DFT results

Task: estimate the r²SCAN result for NiAuSn8 (C222).
Answer: volume 24 Å³ per atom

Q: What does r²SCAN give for Cr2Ru3Sn (P4/mmm) (in the Cr2Ru3Al lattice)?
A: The magnetic moment is 0.7 μB per atom.

Q: What does optB88-vdW give for C4H9Cl2F3O3PSSb (P21/c)?
A: The hole mass (harmonic mean over directions) is 3.400 m_e.

Task: estimate the PET-OMat-S (machine-learned potential) result for PbSn4CdSe6 (P2/m).
Answer: shear modulus (Hill average) 19.61 GPa, Young's modulus (Hill average) 51.69 GPa, Poisson's ratio (Hill average) 0.318, longitudinal speed of sound in a polycrystal 3.397 km/s, transverse speed of sound in a polycrystal 1.755 km/s and elastic Debye temperature 193.6 K

Task: estimate the r²SCAN result for ZrSi2 (Cmcm) (at 15 GPa).
Answer: longest distance from Zr to its first shell of neighbours 2.874 Å and change in volume -9.249 %

Task: estimate the LDA result for Heusler VCo2Si (remark: doubtful).
Answer: volume 11 Å³ per atom

Task: estimate the MACE-MPA-0 (machine-learned potential) result for HgMg2S2Se (P3m1).
Answer: elastic constant C44 11.59 GPa, Poisson's ratio (Hill average) 0.367, longitudinal speed of sound in a polycrystal 4.037 km/s, transverse speed of sound in a polycrystal 1.851 km/s and elastic Debye temperature 210.3 K

Q: What does r²SCAN give for rock-salt indium antimonide (Fm-3m) (external pressure of 1 GPa)?
A: The volume is 28 Å³ per atom.
Experiment gives InSb (F-43m) at ambient pressure a volume of 34.12 Å³/atom (diffraction).

Q: What does rVV10 give for WMo2TiSe8 (P3m1) (+3.6% uniaxial strain parallel to [11-20])?
A: The volume is 22 Å³ per atom.

Q: What does GGA-PBEsol give for gadolinium vanadate (GdVO4) (P4/nbm)?
A: The electron effective mass is 1.12 electron masses.

Task: estimate the r²SCAN+D3(BJ) result for Sn3Pt2Se10 (P-3m1) (-2% biaxial strain in the (0001) plane) (remark: doubtful: the gap is so narrow that the bands may be crossed or inverted).
Answer: calculated band gap 0.0 eV

Task: estimate the r²SCAN+D3(BJ) result for C2H9N4Te4P (Cc).
Answer: lattice constant a 8.070 Å, lattice constant b 7.953 Å, lattice constant c 20.66 Å, density 3.160 g/cm³, mean distance to the nearest neighbour 1.352 Å and β of the conventional cell 91.93 °

Q: What does MACE-MPA-0 (machine-learned potential) give for TaW6 (C2/m)?
A: The formation energy is -0.1 eV per atom.

Task: estimate the HSE06 result for HgZnSn2Sb4 (Fmm2) (remark: doubtful: it includes the strain energy of another functional's geometry).
Answer: energy relative to the I-4 order 7.809 meV/atom

Task: estimate the PET-OMat-S (machine-learned potential) result for TlYbSe2 (P63/mmc).
Answer: elastic constant C44 20.21 GPa, Poisson's ratio (Hill average) 0.266, longitudinal speed of sound in a polycrystal 2.983 km/s, transverse speed of sound in a polycrystal 1.683 km/s and elastic Debye temperature 182.1 K

Q: What does r²SCAN give for Cu2ZnO4 (I4_1/a) (ε_biax = -2.4% in the (001) plane)?
A: The strain normal to the (001) plane is 1.692 %.

Task: estimate the MACE-MPA-0 (machine-learned potential) result for Cd2SnCuO4 (Imm2).
Answer: volume 16 Å³ per atom

Task: estimate the TASK result for O2BrF (Cc).
Answer: calculated smallest direct gap 3.832 eV

Task: estimate the LDA result for BaNiGe3 (I4mm).
Answer: density of states within about 0.2 eV of the Fermi level 0.361 states/eV per atom

Q: What does LDA give for BaSrRhSi (R3m) (remark: doubtful: it includes the strain energy of another functional's geometry)?
A: The formation energy is -0.5 eV per atom.

Q: What does HSE06 give for LaTeSe2O (P4/nmm) (ε_biax = +1.5% in the (001) plane)?
A: The calculated band gap is 0.0 eV.

Q: What does GGA-PBEsol give for manganese mononitride (MnN) (I4/mmm) (ε_biax = +1% in the (001) plane)?
A: The magnetic moment is 0.0 μB per atom.

Q: What does r²SCAN give for Mo3Cr2 (P4/mmm)?
A: The volume is 14 Å³ per atom.

Q: What does GGA-PBEsol give for La4RuMn3 (Pmm2)?
A: The volume is 23 Å³ per atom.

Task: estimate the rVV10 result for Mo2Pt2Se5Te3 (P3m1).
Answer: lowest optical phonon at the zone centre (negative if imaginary) 17.07 cm⁻¹

Q: What does r²SCAN+rVV10 give for LaCu2Ga2 (P4/nmm) (in the LaRh2Ga2 lattice)?
A: The density of states within about 0.2 eV of the Fermi level is 0.590 states/eV per atom.

Task: estimate the TASK result for MgB2SiN4 (I-42m).
Answer: calculated smallest direct gap 4.117 eV

Q: What does r²SCAN+D3(BJ) give for 6R-TaSe2 (R3m) (+0.5% uniaxial strain along [11-20])?
A: The density of states within about 0.2 eV of the Fermi level is 0.601 states/eV per atom, the energy relative to the unstrained cell is 0.258 meV/atom and the uniaxial stress, positive in tension is 0.731 GPa.

Task: estimate the HSE06 result for Ba5Mg (P-62m) (remark: without LO-TO splitting).
Answer: highest zone-center phonon 85 cm⁻¹

Q: What does PET-MAD-S 1.6 (machine-learned potential) give for Mg4Ag3Ge (R-3m)?
A: The formation energy is -0.2 eV per atom.

Task: estimate the HSE06 result for delafossite LaCuO2 (R-3m) (+3% biaxial strain parallel to (11-20), zero out-of-plane strain).
Answer: mean distance to the nearest neighbour 2.004 Å, shortest distance from Cu to its first shell of neighbours 1.846 Å and longest distance from Cu to its first shell of neighbours 1.846 Å

Task: estimate the optB86b-vdW+U result for Na2Mn3Cl8 (R-3m) (spins parallel).
Answer: largest spin moment on one atom 4.608 μB